First-principles data

| Compound | Space group | System | Functional | Result | measured |
|---|---|---|---|---|---|
| dithallium oxide | - | nitrogen substitutional on oxygen in a sheet, 1 out of 12 | r2SCAN | unit-cell edge length a 3.541 Å; distance between the outermost atomic planes 3.047 Å; avg. dopant–NN distance (6 neighbors) 2.547 Å; relative change in area per atom 0.613 % | - |
| Cs2AgInCl6 double perovskite | Fm-3m | Zn substituting for In, 1 in 4 | PBEsol | unit-cell edge length a 10.32 Å; avg. dopant–NN distance (6 neighbors) 2.501 Å; relative change in volume per atom -1.858 % | - |
| MoZrTe4 | P-6m2 | bromine substitutional on tellurium (next to 3 Mo), 6.25% Br doping | rev-vdW-DF2 | unit-cell edge length a 3.705 Å; length of lattice vector c 13.94 Å; avg. dopant–NN distance (3 neighbors) 2.655 Å; relative change in volume per atom -0.609 % | - |
| bcc columbium | - | substitutional titanium impurity, 1 out of 32 | PBE | unit-cell edge length a 3.305 Å; avg. dopant–NN distance (8 neighbors) 2.869 Å; relative change in volume per atom -0.194 % | - |
| Ba3SrNb2O9 | P-3m1 | Mo substituting for Nb, 1 in 4 | PBE | unit-cell edge length a 5.998 Å; length of lattice vector c 7.713 Å; avg. dopant–NN distance (3 neighbors) 1.890 Å; relative change in volume per atom -0.829 % | - |
| WTaS4 | P-6m2 | - | PBE+D3(BJ) | unit-cell edge length a 3.228 Å; length of lattice vector c 12.03 Å | - |
| TlGaSeTe | Fmmm | - | PBEsol | unit-cell edge length a 6.604 Å; length of lattice vector b 11.40 Å; length of lattice vector c 11.73 Å; mass density 7.226 g/cm³; mean nearest-neighbor separation 2.711 Å; average distance between Te and its 2 nearest neighbours 2.648 Å | - |
| tetragonal diiron arsenide | - | - | PBE | unit-cell edge length a 3.669 Å; length of lattice vector c 5.787 Å | a = 3.627, c = 5.973 Å (Cu2Sb type) |
| Li5In4 | P-3m1 | - | PBEsol | unit-cell edge length a 4.712 Å; length of lattice vector c 8.774 Å; mass density 4.863 g/cm³; mean nearest-neighbor separation 2.856 Å; minimum nearest-neighbour distance 2.816 Å | - |
| half-Heusler SnInLi | F-43m | - | PBE | unit-cell edge length a 6.778 Å | a = 6.676 Å (MgAgAs type) |
| Al2PAs | P3m1 | cadmium substitutional on aluminum (site 4 of 6), 1 out of 24 | LDA | unit-cell edge length a 3.916 Å; length of lattice vector c 19.24 Å; avg. dopant–NN distance (4 neighbors) 2.504 Å; relative change in volume per atom 0.679 % | - |
| Cu | Fm-3m | Nb substituting for Cu, 1 in 27 | r2SCAN | unit-cell edge length a 3.612 Å; avg. dopant–NN distance (12 neighbors) 2.594 Å; relative change in volume per atom 2.845 % | - |
| HfTaC2 | P4/mmm | - | PBEsol | unit-cell edge length a 3.198 Å; length of lattice vector c 4.501 Å; mass density 13.83 g/cm³; mean nearest-neighbor separation 2.251 Å; minimum nearest-neighbour distance 2.251 Å | Ta0.5Hf0.5C (alloy, rock salt, Fm-3m): density = 13.6 g/cm³ (X-ray diffraction) |
| NbTaMo2 | Fm-3m | - | PBEsol | unit-cell edge length a 6.390 Å; mass density 11.86 g/cm³; mean nearest-neighbor separation 2.767 Å; minimum nearest-neighbour distance 2.767 Å | - |
| AlBN2 | - | (11-20) slab, t_film ≈ 8 Å, surface ∥ parent {110}_cubic | PBEsol | unit-cell edge length a 4.928 Å; length of lattice vector b 4.951 Å; mean nearest-neighbor separation 1.594 Å; distance between the outermost atomic planes 7.420 Å | - |
| NaGeTaO5 | C2/c | - | PBEsol | unit-cell edge length a 6.871 Å; length of lattice vector b 8.934 Å; length of lattice vector c 7.436 Å | a = 6.834, b = 8.903, c = 7.389 Å (diffraction structure determination, on the paper's own axes) |
| TiScH4 | R-3m | niobium substitutional on titanium, 1 out of 4 | PBEsol | unit-cell edge length a 3.229 Å; length of lattice vector c 15.69 Å; avg. dopant–NN distance (8 neighbors) 1.949 Å; relative change in volume per atom 1.004 % | - |
| Mo2STe3 | P3m1 | bismuth substitutional on tellurium (site 3 of 3), 1 out of 12 | r2SCAN+rVV10 | unit-cell edge length a 3.459 Å; length of lattice vector c 13.64 Å; avg. dopant–NN distance (3 neighbors) 2.873 Å; relative change in volume per atom 0.238 % | - |
| SnAgLi2 | Fm-3m | - | PBE | unit-cell edge length a 6.538 Å | a = 6.565 Å (diffraction) |
| beta-salt of tartar | - | boron substitutional on carbon, 12.5% B doping | r2SCAN | unit-cell edge length a 5.603 Å; length of lattice vector b 10.07 Å; length of lattice vector c 6.756 Å; avg. dopant–NN distance (3 neighbors) 1.358 Å; relative change in volume per atom 0.606 % | - |
| GeHfO4 | F-43m | - | PBEsol | unit-cell edge length a 8.463 Å | - |
| Sn8CuAu | C222 | - | PBEsol | unit-cell edge length a 6.437 Å; length of lattice vector b 11.61 Å; length of lattice vector c 6.452 Å | - |
| Ir2RuWO8 | Cmmm | - | PBE | unit-cell edge length a 6.502 Å; length of lattice vector b 6.641 Å; length of lattice vector c 6.189 Å | - |
| manganese disulphide | Fd-3m | chromium substitutional on manganese, 25% Cr doping | PBEsol | unit-cell edge length a 9.344 Å; avg. dopant–NN distance (6 neighbors) 2.327 Å; relative change in volume per atom -0.958 % | - |
| tetragonal perovskite VPbO3 | - | - | PBEsol | unit-cell edge length a 3.751 Å; length of lattice vector c 4.741 Å | a = 3.803, c = 4.65 Å (90 K, diffraction) |
| AlGa3Ti4 | Pmmm | tin substitutional on gallium (site 1 of 3), 1 out of 12 | PBEsol | unit-cell edge length a 2.790 Å; length of lattice vector b 5.569 Å; length of lattice vector c 7.961 Å; avg. dopant–NN distance (12 neighbors) 2.846 Å; relative change in volume per atom 1.409 % | - |
| Al6WTi | P4/mmm | - | PBE | unit-cell edge length a 3.820 Å; length of lattice vector c 8.458 Å | - |
| ZnCdS2 | P3m1 | gold substitutional on cadmium (site 1 of 2), 25% Au doping | PBEsol | unit-cell edge length a 3.917 Å; length of lattice vector c 12.97 Å; avg. dopant–NN distance (4 neighbors) 2.414 Å; relative change in volume per atom -1.752 % | - |
| BiSbTe3 | - | two-dimensional (2D) nanosheet | PBEsol | unit-cell edge length a 4.286 Å; length of lattice vector b 7.453 Å; distance between the outermost atomic planes 7.465 Å | - |
| MoW3S8 | Pmm2 | phosphorus substitutional on sulfur (site 2 of 4), 1 out of 16 | PBE+D3(BJ) | unit-cell edge length a 3.164 Å; length of lattice vector b 11.93 Å; length of lattice vector c 5.480 Å; avg. dopant–NN distance (3 neighbors) 2.417 Å; relative change in volume per atom -0.870 % | - |
| Cr5Te8 | C2/m | - | LDA | unit-cell edge length a 11.20 Å; length of lattice vector b 7.722 Å; length of lattice vector c 8.706 Å | - |
| NbTaLi2O6 | R3 | hafnium substitutional on tantalum, 1 out of 4 | PBE | unit-cell edge length a 5.201 Å; length of lattice vector c 14.03 Å; avg. dopant–NN distance (6 neighbors) 2.080 Å; relative change in volume per atom 0.995 % | - |